In3GaN3As (P3m1), +2% biaxial strain in the (11-20) plane by r²SCAN (remark: without LO-TO splitting) → highest zone-center phonon frequency 542 cm-1
B1 ScN, (001) biaxial strain, ε_∥ = -2.25%, ε_⊥ = 0 by GGA-PBEsol (remark: without LO-TO splitting) → highest zone-center phonon frequency 378 cm-1; vs experiment: ScN (Fm-3m): highest zone-centre phonon 340.7 cm⁻¹ (film, spectroscopic ellipsometry)
cubic PtRb2I6, (001) in-plane biaxial strain of +3% by GGA-PBEsol (remark: without LO-TO splitting) → highest zone-center phonon frequency 184 cm-1
PtPdAu2 (P2/m) by SevenNet-0 (machine-learned potential) (remark: without LO-TO splitting) → highest zone-center phonon frequency 141 cm-1
Cs2BrI (P4/mmm), -1% biaxial strain in the (001) plane by GGA-PBE (remark: without LO-TO splitting) → highest zone-center phonon frequency 74 cm-1
Al6AgAuLa2 (No. 99) by PET-OMAD-S (machine-learned potential) (remark: without LO-TO splitting) → highest zone-center phonon frequency 336 cm-1
CaRb2H4 (No. 139), (110) in-plane biaxial strain of -2% by PET-MAD-S 1.6 (machine-learned potential) (remark: without LO-TO splitting) → highest zone-center phonon frequency 1202 cm-1
PdSr2O3 (No. 71), (001) in-plane biaxial strain of +1.2% by r²SCAN (remark: without LO-TO splitting) → highest zone-center phonon frequency 577 cm-1